Computed values

Experimentally, unstrained LaCuO2 (R-3m) has a volume of 18.10 Å³/atom (diffraction).
Task: estimate the DFT-r2SCAN result for delafossite LaCuO2 in R-3m (+1.5% biaxial strain in the (11-20) plane).
Answer: volume 18.4 Å³ per atom